First-principles data

At the PBEsol level, Sc4ZrAg5 (P4/mmm) shows an average volume per atom of 19.4 Å³ per atom.

At the rev-vdW-DF2 level, ZrNb2WS8 (P3m1) shows an average volume per atom of 19.7 Å³ per atom.

At the r2SCAN level, TiPtGe (#129) ((001) biaxial strain, ε = +2.25%) shows an average volume per atom of 18.9 Å³ per atom.

At the r2SCAN level, Sc5Sb4S (#71) shows an average volume per atom of 24.0 Å³ per atom.

At the HSE12s level, PbNiO3 (#221) shows an average volume per atom of 10.5 Å³ per atom.

According to HSE06, La2Ru2SnSi (#99) has an average volume per atom of 23.2 Å³ per atom.

At the r2SCAN+D3(BJ) level, Be2Cl3I (#8) shows an average volume per atom of 26.1 Å³ per atom.

At the PET-OMat-S (machine-learned potential) level, CoSe2 (#12) shows an average volume per atom of 17.4 Å³ per atom. Measurements on CoSe2 (Pa-3) find a volume of 16.76 Å³/atom (diffraction).

At the PBEsol level, Ti3NbMo4 (#123) shows an average volume per atom of 15.5 Å³ per atom.

According to PBEsol, LaPtAu2 (C2/c) (at 3 GPa) has an average volume per atom of 20.4 Å³ per atom.

According to MACE-MPA-0 (machine-learned potential), Ru3Pd3Al5Sn (#35) has an average volume per atom of 14.5 Å³ per atom.

According to MACE-MPA-0 (machine-learned potential), Sr2SnS3 (#15) has an average volume per atom of 27.4 Å³ per atom.